Computed values

HSE06 gives SrMn2F6 (C2/m) (remark: not the ground state) a computed maximum bandgap in the neighbourhood of the Fermi energy of 4.476 eV, a computed electronic gap between occupied and empty levels of 4.476 eV and a largest single-site spin moment (m_max) of 4.397 μB.
HSE06 predicts that a Pb substitutional on Al in Sc₂GaAlN₄ (No. 10) (1 in every 4 substituted) has a computed maximum bandgap in the neighbourhood of the Fermi energy of 2.432 eV and a computed electronic gap between occupied and empty levels of 0.000 eV.
LDA predicts that Ga₂BAs₃ (No. 119) has a computed maximum bandgap in the neighbourhood of the Fermi energy of 0.530 eV and a computed electronic gap between occupied and empty levels of 0.530 eV.
HSE06 gives Si substituting for Ge in TiGeN2O (Cc) (1 in 6) a computed maximum bandgap in the neighbourhood of the Fermi energy of 3.961 eV and a computed electronic gap between occupied and empty levels of 3.961 eV.
LDA gives a Cl substitutional on Br in RbZn₂BO₃Br₂ (No. 155) (1 in every 8 substituted) a computed maximum bandgap in the neighbourhood of the Fermi energy of 3.610 eV and a computed electronic gap between occupied and empty levels of 3.610 eV. In the lab, undoped RbZn2BO3Br2 (R32) shows an optical gap of 5.79 eV (UV absorption edge).
HSE06 gives SrScAgSSe₂ (No. 63) a computed maximum bandgap in the neighbourhood of the Fermi energy of 1.789 eV and a computed electronic gap between occupied and empty levels of 1.789 eV.
HSE06 gives a neutral vacancy on the F sublattice in Pb₂Ti₄O₉F₂ (No. 12) (calculated in a cell of 34 atoms) (remark: doubtful: the run may have ended in a false, metastable or unconverged electronic or spin state) a computed maximum bandgap in the neighbourhood of the Fermi energy of 3.712 eV and a computed electronic gap between occupied and empty levels of 0.000 eV. Measurements on undoped Pb2Ti4O9F2 (C2/m) find an optical gap of 3.0 eV (at an unstated temperature, by diffuse reflectance spectroscopy).
HSE06 gives Ta₂O₅ (No. 65) a computed maximum bandgap in the neighbourhood of the Fermi energy of 3.590 eV and a computed electronic gap between occupied and empty levels of 3.590 eV. Experiment gives Ta2O5 (phase not stated) a band gap of 4.0 eV.
HSE12s predicts that Cu substituting for Zr in reidite (ZrSiO4) (I41/a) (1 in 8) (remark: doubtful: the cell isn't fully relaxed) has a computed maximum bandgap in the neighbourhood of the Fermi energy of 3.361 eV, a computed electronic gap between occupied and empty levels of 0.872 eV, a net spin magnetic moment per cell of 3 μB and a largest single-site spin moment (m_max) of 1.206 μB. Experimentally, undoped ZrSiO4 (I41/amd) has a band gap of 7.1 eV (estimate from synchrotron-excited luminescence spectra).
r²SCAN+D3(BJ) predicts that a Se substitutional on O (site 3 of 8) in triclinic BiTaO₄ (1 in every 16 substituted) has a computed maximum bandgap in the neighbourhood of the Fermi energy of 2.348 eV and a computed electronic gap between occupied and empty levels of 2.348 eV. Experimentally, undoped BiTaO4 (P-1) has a band gap of 2.77 eV (powder, UV-visible diffuse reflectance).
HSEsol gives a neutral Rh-on-Cd antisite in CdRh₂O₄ (No. 227) (calculated in a cell of 28 atoms) a computed maximum bandgap in the neighbourhood of the Fermi energy of 2.095 eV, a computed electronic gap between occupied and empty levels of 2.095 eV, a net spin magnetic moment per cell of 3 μB and a largest single-site spin moment (m_max) of 2.204 μB.
HSE06 gives Ba₇Sb₄O (No. 12) a computed maximum bandgap in the neighbourhood of the Fermi energy of 1.611 eV and a computed electronic gap between occupied and empty levels of 1.611 eV.
HSE06 predicts that a Hg substitutional on Ag in ScAgSe₂ (No. 164) (1 in every 9 substituted) has a computed maximum bandgap in the neighbourhood of the Fermi energy of 0.473 eV and a computed electronic gap between occupied and empty levels of 0.000 eV.
PBEsol predicts that RuAgF₆ (No. 163) has a computed maximum bandgap in the neighbourhood of the Fermi energy of 0.682 eV and a computed electronic gap between occupied and empty levels of 0.682 eV.
HSE06 predicts that a neutral Mn vacancy (site 2 of 2) in Na2MnSiSe4 (P-4) (32-atom cell) has a computed maximum bandgap in the neighbourhood of the Fermi energy of 2.300 eV, a computed electronic gap between occupied and empty levels of 0.611 eV, a net spin magnetic moment per cell of 5 μB and a largest single-site spin moment (m_max) of 4.559 μB.
LDA predicts that Ba₄SbTe₂Cl (No. 139) has a computed maximum bandgap in the neighbourhood of the Fermi energy of 0.542 eV and a computed electronic gap between occupied and empty levels of 0.542 eV.
HSE06 gives a neutral Al-on-In antisite in In₄GaAl₃Sb₈ (No. 42) (calculated in a cell of 32 atoms) a computed maximum bandgap in the neighbourhood of the Fermi energy of 0.963 eV and a computed electronic gap between occupied and empty levels of 0.963 eV.
DD-RSH-CAM gives K₂TiWN₄ (No. 82) a computed maximum bandgap in the neighbourhood of the Fermi energy of 3.535 eV and a computed electronic gap between occupied and empty levels of 3.535 eV.
HSE06 gives Se substituting for Sb (site 3 of 4) in Ga8As3Sb5 (Amm2) (1 in 10) a computed maximum bandgap in the neighbourhood of the Fermi energy of 0.511 eV and a computed electronic gap between occupied and empty levels of 0.000 eV.
mTASK gives an Au substitutional on Sn in CdSnP₂ chalcopyrite (1 in every 8 substituted) a computed maximum bandgap in the neighbourhood of the Fermi energy of 1.107 eV and a computed electronic gap between occupied and empty levels of 0.000 eV. When undoped CdSnP2 (I-42d) is measured, the band gap is 1.14 eV.
DSH gives β-TaNO (P21/c) a computed maximum bandgap in the neighbourhood of the Fermi energy of 3.175 eV and a computed electronic gap between occupied and empty levels of 3.175 eV. As measured, TaNO (P21/c) has a band gap of 2.5 eV.
HSE06+D3(BJ) predicts that a neutral Hg-on-Te antisite in HgTeSe2 (C2/m) (36-atom cell) has a computed maximum bandgap in the neighbourhood of the Fermi energy of 0.921 eV and a computed electronic gap between occupied and empty levels of 0.921 eV.
rev-vdW-DF2 gives IrTe₆Br₃ (No. 167) a computed maximum bandgap in the neighbourhood of the Fermi energy of 0.945 eV and a computed electronic gap between occupied and empty levels of 0.945 eV.
DD-r²SCANH predicts that Mg₄CdZn₃O₈ (No. 156) has a computed maximum bandgap in the neighbourhood of the Fermi energy of 3.393 eV and a computed electronic gap between occupied and empty levels of 3.393 eV.
optPBE-vdW predicts that a Cu substitutional on Pb in zero-dimensional perovskite Cs₄PbBr₆ (No. 167) (1 in every 4 substituted) has a computed maximum bandgap in the neighbourhood of the Fermi energy of 3.010 eV and a computed electronic gap between occupied and empty levels of 0.600 eV. In experiments on undoped Cs4PbBr6 (R-3c), the optical gap is 3.94 eV (single crystal, 295 K, optical absorption).
DD-r²SCANH gives a Ca substitutional on Sr in LiSrBi (No. 62) (1 in every 8 substituted) a computed maximum bandgap in the neighbourhood of the Fermi energy of 1.349 eV and a computed electronic gap between occupied and empty levels of 1.349 eV.
DD-r²SCANH predicts that a Se substitutional on I in Cs₅Br₃I₂ (No. 12) (1 in every 6 substituted) (remark: doubtful) has a computed maximum bandgap in the neighbourhood of the Fermi energy of 3.914 eV.
HSE06 gives Gd₂GeO₅ (No. 14) a computed maximum bandgap in the neighbourhood of the Fermi energy of 5.478 eV, a computed electronic gap between occupied and empty levels of 5.478 eV and a largest single-site spin moment (m_max) of 6.846 μB.
PBEsol gives Li₂In₂STe₃ (No. 5) a computed maximum bandgap in the neighbourhood of the Fermi energy of 1.390 eV and a computed electronic gap between occupied and empty levels of 1.390 eV.
GW (G₀W₀@PBEsol) gives a Se substitutional on S (next to 6 Ca) in Ca₂MgS₃ (No. 164) (1 in every 12 substituted) a computed maximum bandgap in the neighbourhood of the Fermi energy of 4.055 eV and a computed electronic gap between occupied and empty levels of 4.055 eV.
HSE06 gives Ag substituting for Zn in Be2ZnTe3 (Cc) (1 in 6) a computed maximum bandgap in the neighbourhood of the Fermi energy of 2.616 eV and a computed electronic gap between occupied and empty levels of 0.000 eV.
r²SCANh gives Cu substituting for Hg in HgO (C2/c) (1 in 18) a computed maximum bandgap in the neighbourhood of the Fermi energy of 1.813 eV, a computed electronic gap between occupied and empty levels of 1.813 eV, a net spin magnetic moment per cell of 1 μB and a largest single-site spin moment (m_max) of 0.689 μB. As measured, undoped HgO (Pnma) has a band gap of 2.19 eV (photoconductivity).